DFT results

DFT (PBE) predicts that monoclinic Cu2SnS3 has a ΔEf of -0.34 eV/atom. Experiment gives it a formation enthalpy of -264 kJ/mol (from its formation enthalpy from sulphides).
DFT (PBEsol) gives L12 LuPt3 in Pm-3m a ΔEf of -1.03 eV/atom.
SCAN gives B2 YIr in Pm-3m a ΔEf of -0.94 eV/atom. Measurements on it find a formation enthalpy of -132 kJ/mol, or -0.683 eV/atom (powder, direct synthesis calorimetry at 1473 K).
DFT (r2SCAN) gives PbVO2(SeO3)F in Pbca a ΔEf of -1.86 eV/atom.